First-principles data

| formula | space group | system | theory | remark | result | experimental value |
|---|---|---|---|---|---|---|
| CsRb2Ag3As2 | #166 | -4.5% biaxial (0001) strain at constant perpendicular cell length | HSE06 hybrid DFT | - | calculated band gap 1.8 eV | - |
| ordered Al0.625Ga0.375P0.5As0.5 | #1 | ε_[100] = -1.5%, uniaxial | HSE06 hybrid DFT | - | calculated band gap 0.0 eV | - |
| rock salt tantalum carbide | #225 | (001) biaxial strain, ε = +1.6% | rSCAN | - | V/N 11 Å3/atom | unstrained TaC (Fm-3m): volume 11.04 Å³/atom (diffraction) |
| Hf6PtSn | #147 | (0001) biaxial strain, ε = +4.5% | PET-OMat-S (machine-learned potential) | - | E_strain 45.92 meV atom⁻¹; average in-plane stress (tensile positive) 7.413 GPa | - |
| MgMoF6 | #163 | (0001) biaxial strain, ε = -0.8% | HSE06 hybrid DFT | - | net magnetic moment μ 0.2 μB/atom | - |
| Hg5Se2Te3 | Immm | - | HLE17 | - | calculated band gap 0.0 eV | - |
| Na2SiS3 | #12 | - | GGA-PBEsol | doubtful | harmonic mean of the directional hole effective masses 1.482 m_0 | - |
| InAlP2 | P-4m2 | +3% uniaxial strain along [001] | GW (G0W0@PBE) | - | calculated band gap 2.1 eV | Al0.5In0.5P (alloy, F-43m): smallest direct gap 2.69 eV (film, 5 K) |
| CaY2ZrO6 | #146 | under +6.75% shear between [0001] and [11-20] | GGA-PBEsol | - | calculated minimum direct energy gap 4.572 eV | - |
| CrAg5 | #65 | collinear up-up-down state | r2SCAN meta-GGA | - | net magnetic moment μ 0.3 μB/atom | - |
| InAl4PSb4 | I-4 | at 0.5 GPa | M05 | - | calculated minimum direct energy gap 2.667 eV | - |
| Y3As2Bi | #164 | ordered P3m1 structure with 33% unlike-atom pairs | MACE-MPA-0 (machine-learned potential) | - | G_VRH 38.10 GPa; VRH Young's modulus 95.81 GPa; elastic modulus C11 109.4 GPa; elastic modulus C12 33.18 GPa; elastic modulus C13 50.52 GPa; elastic modulus C33 105.8 GPa | - |
| NiPtPdCu | F-43m | - | HSE06 hybrid DFT | without LO-TO splitting | top zone-centre optical mode 221 cm-1 | - |
| BaPbTi2O6 | #25 | - | GW (G0W0@PBE) | - | calculated minimum direct energy gap 4.113 eV | - |
| RhCo4Ga5 | P4/mmm | +1% uniaxial strain along [001] | r2SCAN meta-GGA | doubtful | E_strain 0.338 meV atom⁻¹; stress along the uniaxial loading direction (positive for tension) 0.959 GPa | - |
| Co4NiPd3 | R-3m | - | PET-OMat-S (machine-learned potential) | - | V/N 13 Å3/atom | - |
| Sr2MgTe3 | P-3m1 | - | r2SCAN meta-GGA | - | V/N 34 Å3/atom | - |
| WPt5Pd2 | #69 | - | MACE-MPA-0 (machine-learned potential) | - | V/N 15 Å3/atom | - |
| AgInSTe | #160 | - | r2SCAN meta-GGA | doubtful | average Fermi velocity 2.826 10⁵ m/s | - |
| Sr3NiO4 | #221 | - | HSE06 hybrid DFT | not the ground state | net magnetic moment μ 0.2 μB/atom | - |
| palladium silicide | #189 | (10-10) biaxial strain, ε = -2% | HISS | - | DOS near EF (about ±0.2 eV) 0.152 states/eV per atom; E_strain 7.324 meV atom⁻¹; average in-plane stress (tensile positive) -4.537 GPa | - |
| 27H-silicon carbide | - | +1% biaxial (0001) strain at constant perpendicular cell length | GGA-PBEsol | doubtful: two programs disagree under PBEsol | E_strain 3.841 meV atom⁻¹ | - |
| Sr4In2Cu6Sn3Ge5 | Fmm2 | - | r²SCAN+SOC | doubtful: it includes the strain energy of another functional's geometry | formation energy per atom -0.4 eV atom⁻¹ | - |
| Cu3S2Se | #160 | - | r2SCAN meta-GGA | - | ρ 5.088 g/cm^3; average nearest-neighbor distance ⟨dNN⟩ 2.247 angstrom; lattice parameter along the a axis 3.657 angstrom; c-axis length 28.21 angstrom; ⟨d⟩ from the Cu site to its 4 NNs 2.281 angstrom | - |